DFT results

## Cd2AsI (P3m1)
PET-OMAD-S+D3(BJ) (machine-learned potential) results
second-order elastic constant C44: 1.14 GPa
Hill-averaged Poisson ratio: 0.401

## fcc platinum
LAK results
second-order elastic constant C44: 28.90 GPa
Hill-averaged Poisson ratio: 0.436
longitudinal sound speed in the polycrystalline material: 3.498 km s⁻¹
shear sound speed (polycrystalline): 1.178 km s⁻¹
Debye temperature from elastic constants: 158.2 K
observed: C44 73.4 GPa (single crystal, 300 K, inelastic X-ray scattering), Poisson's ratio 0.38 (293 K), longitudinal speed of sound 4.15 km/s, transverse speed of sound 1.747 km/s (cubic, 0 K), Debye temperature 225 K (average value)